Task: estimate the optB88-vdW result for Mg4PbSiO8 (space group F-43m, No. 216).
Answer: Poisson's ratio from the Hill-averaged bulk and shear moduli 0.286, polycrystalline longitudinal sound velocity 6.765 km s⁻¹, aggregate shear-wave velocity VS 3.705 km s⁻¹ and Debye temperature from elastic wave velocities 549.7 K

Task: estimate the r2SCAN meta-GGA result for fcc silver.
Answer: Poisson's ratio from the Hill-averaged bulk and shear moduli 0.368, polycrystalline longitudinal sound velocity 3.725 km s⁻¹, aggregate shear-wave velocity VS 1.702 km s⁻¹ and Debye temperature from elastic wave velocities 220.9 K
Experimentally, Ag (Fm-3m) has a Poisson's ratio of 0.38 (fcc), a longitudinal speed of sound of 3.71 km/s (polycrystal), a transverse speed of sound of 1.64 km/s and a Debye temperature of 225 K (fcc, bulk value).

Task: estimate the DFT (PBE) result for titanium orthosilicate (space group F-43m, No. 216).
Answer: Poisson's ratio from the Hill-averaged bulk and shear moduli 0.393, polycrystalline longitudinal sound velocity 8.869 km s⁻¹, aggregate shear-wave velocity VS 3.731 km s⁻¹ and Debye temperature from elastic wave velocities 455.7 K

Task: estimate the r²SCAN+SOC result for AuCu3-type ScIn3 (space group Pm-3m).
Answer: Poisson's ratio from the Hill-averaged bulk and shear moduli 0.328, polycrystalline longitudinal sound velocity 3.704 km s⁻¹, aggregate shear-wave velocity VS 1.876 km s⁻¹ and Debye temperature from elastic wave velocities 221.0 K

Task: estimate the DFT-LDA result for CePdSn (space group F-43m).
Answer: Poisson's ratio from the Hill-averaged bulk and shear moduli 0.341, polycrystalline longitudinal sound velocity 4.165 km s⁻¹, aggregate shear-wave velocity VS 2.045 km s⁻¹ and Debye temperature from elastic wave velocities 238.2 K

Task: estimate the DFT (PBEsol) result for Ca3GeSe4 (space group Pm-3m, No. 221).
Answer: Poisson's ratio from the Hill-averaged bulk and shear moduli 0.242, polycrystalline longitudinal sound velocity 4.795 km s⁻¹, aggregate shear-wave velocity VS 2.796 km s⁻¹ and Debye temperature from elastic wave velocities 317.9 K

Q: What does DFT (PBE) give for rock-salt niobium nitride?
A: The Poisson's ratio from the Hill-averaged bulk and shear moduli is 0.314, the polycrystalline longitudinal sound velocity is 7.677 km s⁻¹, the aggregate shear-wave velocity VS is 3.998 km s⁻¹ and the Debye temperature from elastic wave velocities is 600.4 K.
Measurements on NbN (Fm-3m) find a Poisson's ratio of 0.26 (sound velocity) and a Debye temperature of 363 K (calorimetric, heat capacity). Measurements on NbN (hexagonal epsilon-NbN, P63/mmc) find a longitudinal speed of sound of 8.77 km/s (ceramic, 300 K, ultrasonic interferometry) and a transverse speed of sound of 4.91 km/s (ceramic, 300 K, ultrasonic interferometry).

Task: estimate the DFT (PBEsol) result for cubic SrZrO3 (space group Pm-3m).
Answer: Poisson's ratio from the Hill-averaged bulk and shear moduli 0.259, polycrystalline longitudinal sound velocity 7.374 km s⁻¹, aggregate shear-wave velocity VS 4.204 km s⁻¹ and Debye temperature from elastic wave velocities 576.0 K
In experiments on SrZrO3 (Pnma), the Poisson's ratio is 0.25.

Task: estimate the DFT (PBE) result for hafnium germanate (space group Cmmm, No. 65) (remark: doubtful).
Answer: Poisson's ratio from the Hill-averaged bulk and shear moduli 0.274 and polycrystalline longitudinal sound velocity 6.767 km s⁻¹

Q: What does DFT-LDA give for cubic potassium germanium iodide?
A: The Poisson's ratio from the Hill-averaged bulk and shear moduli is 0.272, the polycrystalline longitudinal sound velocity is 3.097 km s⁻¹, the aggregate shear-wave velocity VS is 1.734 km s⁻¹ and the Debye temperature from elastic wave velocities is 171.0 K.

Task: estimate the DFT (PBEsol) result for BaSrHf2O6 (space group Fm-3m, No. 225).
Answer: Poisson's ratio from the Hill-averaged bulk and shear moduli 0.245, polycrystalline longitudinal sound velocity 6.232 km s⁻¹, aggregate shear-wave velocity VS 3.620 km s⁻¹ and Debye temperature from elastic wave velocities 494.9 K

Q: What does DFT (PBE) give for cubic lead titanate (space group Pm-3m, No. 221)?
A: The Poisson's ratio from the Hill-averaged bulk and shear moduli is 0.277, the polycrystalline longitudinal sound velocity is 6.052 km s⁻¹, the aggregate shear-wave velocity VS is 3.361 km s⁻¹ and the Debye temperature from elastic wave velocities is 480.0 K.
Measurements on PbTiO3 (phase not stated) find a Poisson's ratio of 0.2 (approximate, ceramic with PbTiO3 main phase). Measurements on PbTiO3 (P4mm) find a Debye temperature of 337 K (polycrystal, calorimetric, specific heat).

Task: estimate the DFT-LDA result for B1 potassium chloride.
Answer: Poisson's ratio from the Hill-averaged bulk and shear moduli 0.295, polycrystalline longitudinal sound velocity 4.305 km s⁻¹, aggregate shear-wave velocity VS 2.322 km s⁻¹ and Debye temperature from elastic wave velocities 254.8 K
As measured, KCl (Fm-3m) has a Poisson's ratio of 0.28 (298 K, adiabatic, Hill average of single-crystal elastic constants, ultrasonic), a longitudinal speed of sound of 4.11 km/s (sylvite, polycrystal, pore-free evaporite rock, mean value), a transverse speed of sound of 2.187 km/s (rock salt, 295 K, Hill average from single-crystal elastic constants, ultrasonic pulse) and a Debye temperature of 233 K (from elastic constants at 0 K).

Q: What does DFT (PBE) give for K2NaYF6 (space group Fm-3m, No. 225)?
A: The Poisson's ratio from the Hill-averaged bulk and shear moduli is 0.278, the polycrystalline longitudinal sound velocity is 4.561 km s⁻¹, the aggregate shear-wave velocity VS is 2.529 km s⁻¹ and the Debye temperature from elastic wave velocities is 322.8 K.

Q: What does DFT (PBE) give for Al3Co (space group Pm-3m, No. 221)?
A: The Poisson's ratio from the Hill-averaged bulk and shear moduli is 0.296, the polycrystalline longitudinal sound velocity is 6.936 km s⁻¹, the aggregate shear-wave velocity VS is 3.736 km s⁻¹ and the Debye temperature from elastic wave velocities is 519.5 K.

Task: estimate the DFT (PBE) result for CsRbHfCl6 (space group F-43m, No. 216).
Answer: Poisson's ratio from the Hill-averaged bulk and shear moduli 0.283, polycrystalline longitudinal sound velocity 2.114 km s⁻¹, aggregate shear-wave velocity VS 1.163 km s⁻¹ and Debye temperature from elastic wave velocities 120.4 K

Q: What does DFT (PBEsol) give for LiGa3 (space group Pm-3m, No. 221) (on the lattice of LuGa3)?
A: The Poisson's ratio from the Hill-averaged bulk and shear moduli is 0.312, the aggregate shear-wave velocity VS is 1.708 km s⁻¹ and the Debye temperature from elastic wave velocities is 217.9 K.

Q: What does PBE+D3(BJ) give for zinc-blende cadmium telluride (space group F-43m, No. 216)?
A: The Poisson's ratio from the Hill-averaged bulk and shear moduli is 0.360, the polycrystalline longitudinal sound velocity is 3.163 km s⁻¹, the aggregate shear-wave velocity VS is 1.478 km s⁻¹ and the Debye temperature from elastic wave velocities is 151.5 K.
Experimentally, it has a Poisson's ratio of 0.4, a longitudinal speed of sound of 3.08 km/s, a transverse speed of sound of 1.7 km/s (zincblende, 300 K) and a Debye temperature of 164 K (sphalerite, 0 K).

Task: estimate the DFT (PBEsol) result for cubic BaCl2 (space group Fm-3m).
Answer: Poisson's ratio from the Hill-averaged bulk and shear moduli 0.327, polycrystalline longitudinal sound velocity 3.736 km s⁻¹, aggregate shear-wave velocity VS 1.893 km s⁻¹ and Debye temperature from elastic wave velocities 200.2 K

Task: estimate the DFT-LDA result for rock-salt NbC (space group Fm-3m) (remark: doubtful).
Answer: Poisson's ratio from the Hill-averaged bulk and shear moduli 0.221 and polycrystalline longitudinal sound velocity 8.931 km s⁻¹
Experimentally, it has a Poisson's ratio of 0.22 (298 K).

Q: What does r²SCAN+rVV10 give for clausthalite (lead selenide)?
A: The Poisson's ratio from the Hill-averaged bulk and shear moduli is 0.265, the polycrystalline longitudinal sound velocity is 3.447 km s⁻¹, the aggregate shear-wave velocity VS is 1.948 km s⁻¹ and the Debye temperature from elastic wave velocities is 210.3 K.
Experimentally, PbSe (Fm-3m) has a Poisson's ratio of 0.29 (300 K, ultrasonic pulse-echo), a longitudinal speed of sound of 3200 m/s (300 K, ultrasonic pulse-echo), a transverse speed of sound of 1760 m/s, or 1.76 km/s (NaCl type) and a Debye temperature of 156 K (0 K).